DFT results

[PBE+D3(BJ)] InGaS2 in R3m, sheet, 3 layers (remark: doubtful): EA = 5.1 eV
[DFT-PBE] BaSrZn2Ge2 in No. 187, neutral germanium self-interstitial (Ge_i), periodic cell with 24 atoms: maximum displacement of a host atom from its unrelaxed position = 1.519 Å
[DFT-PBEsol] VNbO4 in No. 113, neutral nitrogen at an interstitial site (N_i), periodic cell with 24 atoms: density of electronic states g(E) within roughly 0.4 eV on either side of the Fermi level = 0.381 states/eV per atom, spin polarization near E_F = 76.65 %, total spin moment per cell = 7.001 μ_B, highest spin moment of any atom = 1.540 μ_B
[PBE+D3(BJ)] arsenic(III) telluride in No. 12, two-dimensional crystal, 3 monolayers: nearest-neighbor distance averaged over all atoms = 2.742 Å, vertical distance between the top and bottom atoms = 20.23 Å, average interlayer distance d = 7.012 Å
[DFT (LDA)] Sn2S2SeTe in P3m1, Bi substituting for Te, under -2% of biaxial strain in the (0001) plane (on the ordered crystal's own axes), 1 in 4: density of electronic states g(E) within roughly 0.4 eV on either side of the Fermi level = 0.276 states/eV per atom
[HSE06@PBE] silicon(IV) oxide in No. 9: calculated smallest direct gap = 7.560 eV [observed: SiO2 (P42/mnm): optical gap = 8.75 eV (single crystal, 290 K, optical absorption threshold)]
[DFT-PBE] HfPtSi2 in Pmc21, (010) surface, 13.6 Å film: density of electronic states g(E) within roughly 0.2 eV on either side of the Fermi level = 0.567 states/eV per atom
[DFT-PBEsol] MgHgZn3S5 in Cm: unit-cell parameter a = 6.740 Å, lattice constant b = 3.891 Å, lattice parameter c = 16.21 Å
[PET-MAD-S 1.6 (machine-learned potential)] Ba2YScSe5 in Cmc21: Hill-averaged shear modulus G_H = 23.08 GPa, VRH-averaged elastic modulus E = 58.38 GPa, highest Gamma-point phonon wavenumber of the calculated cell = 322.8 cm-1, Poisson's ratio (Voigt–Reuss–Hill average) = 0.265, longitudinal sound velocity v_l (polycrystalline) = 3.812 km/s, polycrystalline shear wave velocity = 2.156 km/s
[DFT-PBE] disilver selenide in No. 19, (001)-oriented surface, 11.5 Å thick film: WF = 4.9 eV
[SCAN] Sn2Ge2SeS7, two-dimensional crystal: average electron effective mass = 0.41 m₀
[DFT-r2SCAN] H4NBr in No. 215: unit-cell parameter a = 4.010 Å, crystal density = 2.522 g cm⁻³, nearest-neighbor distance averaged over all atoms = 1.268 Å, minimum distance between any two atoms = 1.033 Å [observed: a = 4 Å (diffraction); H4NBr (α, CsI type, Pm-3m): density = 2.436 g/cm³ (293 K)]
[HSE06@PBE] WMoSe4 in No. 187, +0.75% biaxial strain in the (0001) plane: calculated largest energy gap near the Fermi level = 1.230 eV, calculated E_gap (HOMO-LUMO) = 1.230 eV [observed: Mo0.5W0.5Se2 (monolayer, P63/mmc): optical gap = 1.63 eV (monolayer, 12 K, photoluminescence)]
[DFT-PBE] Fe2CoNi in No. 47, (110)-oriented surface, 4.1 Å thick film: surface energy per unit area = 2.0 J/m^2
[DFT-PBE] Cd5S3Se2 in No. 8, (010)-oriented surface, 4.3 Å thick film: EA = 3.9 eV
[DFT-r2SCAN] corundum-type indium sesquioxide in No. 167: calculated smallest direct gap = 1.588 eV [observed: In2O3 (Ia-3): band gap = 2.7 eV]